Computed values

monoclinic Sb2S3O10 (C2/c) was studied in HSEsol, where its formation energy from the elements equals -1.29 eV/atom.
Within r²SCAN+U, triclinic PtCuF6 (P-1) is found to have an average volume per atom of 12.1 Å^3/atom. When PtCuF6 (P-1) is measured, the volume is 12.28 Å³/atom (diffraction).